First-principles data

We ran HSE06 on LaScO3 in P3m1 (on the lattice of LaYO3) and found that its theoretical band gap E$_g$ is 4.92 eV. Experiment gives unstrained LaScO3 (Pnma) a band gap of 6.0 eV (onset of optical conductivity).